First-principles data

Within DFT (LDA), C$_{10}$Br$_{8}$N$_{2}$ [P2$_{1}$/c, monoclinic] (at 3 GPa) is found to have a mean electron mass of 1.46 m_e.
CSi4 [Imm2] (+1.5% biaxial strain in the (001) plane) was studied in DFT-r2SCAN, where its energy relative to the unstrained cell equals 5.100 meV/atom and its mean in-plane stress, positive in tension equals 3.450 GPa.
La$_{2}$V$_{2}$Si$_{3}$ [C2/m, monoclinic] was studied in DFT-PBEsol, where its energy of formation equals -0.31 eV/atom.
Within SevenNet-l3i5 (machine-learned potential), Co$_{4}$Ni$_{3}$Ir [P2/m, monoclinic] is found to have an energy of formation of 0.04 eV/atom.
Within DFT-r2SCAN, BaCaCdAs$_{2}$ [Cmc2$_{1}$, orthorhombic] is found to have a mean electron mass of 0.34 m_e.
Within DFT-r2SCAN, Ni2CoAl4 [P4/mmm] is found to have a bulk modulus of 147 GPa.
Within DFT-PBEsol, Rb2KCs3O6 [Imm2] (+2.4% biaxial strain in the (001) plane, other dimensions held) is found to have a hole mass (harmonic mean over directions) of 2.176 m_e, an energy relative to the unstrained cell of 4.163 meV/atom and a mean in-plane stress, positive in tension of 1.332 GPa.
Hf4Fe4Cu2Rh2AlIn3 [Fmm2] (+1% biaxial strain in the (001) plane) was studied in DFT-r2SCAN (remark: doubtful), where its volume equals 16.0 Å³/atom.
LuCoGa5 [P4/mmm] was studied in rSCAN, where its calculated band gap equals 0.00 eV. As measured, LuCoGa5 (P4/mmm) has a band gap of 0 eV (a metal, no gap).
Within MACE-MPA-0 (machine-learned potential), PtCuGaMg [F$\bar{4}$3m, cubic] (remark: without LO-TO splitting) is found to have a top optical phonon of 273 cm-1.
Within DFT-PBEsol, YTa7O19 [P-6c2] is found to have a static permittivity of 38.6.
Within rev-vdW-DF2, HfPtS$_{4}$ [P1, triclinic] is found to have a volume of 20.6 Å³/atom.